DFT results

ordered Ga₀.₆Al₀.₄P₀.₆Sb₀.₄ [Cm] was studied in r²SCAN, where its V/N equals 23.7 Å3/atom. Ga₃In₃NP₄As [P1] was studied in PBEsol, where its V/N equals 21.2 Å3/atom. the Pt-Cu compound PtCu₃ [Pm-3m] was studied in EAM (force field), where its V/N equals 11.8 Å3/atom. the Nb-Re-Mo compound Nb₄ReMo [P2/m] was studied in PET-OMat-S (machine-learned potential), where its V/N equals 17.2 Å3/atom. Experiment gives Fe4As2O11 (P-1) a volume of 11.08 Å³/atom (diffraction). angelellite (Fe₄As₂O₁₁) [P-1] was studied in SevenNet-l3i5 (machine-learned potential) (remark: not the ground state), where its V/N equals 11.8 Å3/atom. Within SevenNet-l3i5 (machine-learned potential), Fe4PdNi5 [Pmmm] is found to have a V/N of 11.7 Å3/atom. In the lab, HfPtSi (Pnma) shows a volume of 15.91 Å³/atom (diffraction). Within PBEsol, hafnium platinum silicide (HfPtSi) [Pnma] is found to have a V/N of 15.8 Å3/atom. Cu₄Ca₂GeAs₃ [P-4m2] was studied in HSE06, where its V/N equals 17.7 Å3/atom. In the lab, HfGeO4 (I41/a) shows a volume of 10.34 Å³/atom (diffraction). HfGeO4 [I41/amd] was studied in r²SCAN, where its V/N equals 11.5 Å3/atom. Within rev-vdW-DF2, Bi₆Se₂S₄Te₃ [Cm] is found to have a V/N of 29.4 Å3/atom. Within HSE06, Rb4Ag2PAs [Amm2] is found to have a V/N of 32.9 Å3/atom. Within HSE06, the Co-Rh-Pt-Al compound CoRh₃Pt₂Al₈ [Cm] is found to have a V/N of 14.3 Å3/atom.